formula & space group & system & measured & functional & remark & result \\
\hline
monoclinic Ca$_4$MnFe$_8$O$_{17}$ & C2 & - & - & PBE+U & - & net moment 0.50 μB/atom \\
trigonal SnGe$_3$ & P3m1 & - & - & DFT-LDA & without LO-TO splitting & top optical phonon 281 cm-1 \\
wurtzite ZnTe & P6$_3$mc & at 6 GPa & ZnTe (P63mc): band gap = 2.3 eV (nanostructure, micro-photoluminescence of single nanowires at room temperature) & GW (G0W0@PBE) & - & computed band gap 2.55 eV \\
NiFe & P-6m2 & - & NiFe (alloy, Fm-3m): ordered moment = 2.6 μB (for Fe, neutron diffuse scattering) & DFT (PBEsol) & - & density of states within about 0.2 eV of the Fermi level 0.922 states/eV per atom; mean Fermi velocity 3.205 10⁵ m/s; spin polarisation near the Fermi level -40.79 %; largest spin moment on one atom 2.366 μB \\
layered perovskite Sr$_2$MoO$_4$ & I4/mmm & - & - & PBE+U & - & density of states within about 0.4 eV of the Fermi level 0.344 states/eV per atom \\
MgCdZn2S4 & Cm & - & - & MACE-MPA-0 (machine-learned potential) & - & lowest optical phonon at the zone centre (negative if imaginary) 55.83 cm⁻¹ \\
Nb2CuAl & Pmmm & - & - & PET-OMat-S (machine-learned potential) & - & volume 16.0 Å³/atom \\
Co3Ir & Pmm2 & +3% biaxial strain in the (001) plane, other dimensions held & - & DFT (PBE) & - & density of states within about 0.2 eV of the Fermi level 1.132 states/eV per atom; spin polarisation near the Fermi level -35.54 %; largest spin moment on one atom 1.858 μB; mean in-plane stress, positive in tension 13.44 GPa \\
monoclinic Au$_3$InBi & P2/m & -3% equibiaxial strain in (001), other strain components zero & - & DFT (PBEsol) & - & mean distance to the nearest neighbour 2.749 Å; shortest distance from Au to its first shell of neighbours 2.702 Å; longest distance from Au to its first shell of neighbours 3.425 Å \\
MgSnN2 & R3m & - & MgSnN2 (alloy, Fm-3m): band gap = 2.3 eV & HSE06 hybrid DFT & - & computed smallest direct gap 0.586 eV \\
cubic RbH & Fm-3m & constrained to the KH lattice & - & GW (G0W0@PBE) & - & computed band gap 5.02 eV \\
cubic KPbCl$_3$ & - & - & - & vdW-DF-cx & - & lowest optical phonon at the zone centre (negative if imaginary) -64.51 cm⁻¹ \\